| crystal | symmetry | case | functional | cell volume per atom [Å³/atom] | experiment |
|---|---|---|---|---|---|
| NiAgCu2 | P21/m | -3% isotropic strain within the (010) plane | DFT (PBEsol) | 12.2 | - |
| rock-salt BaSe | - | - | DFT-LDA | 34.2 | volume 35.94 Å³/atom (diffraction) |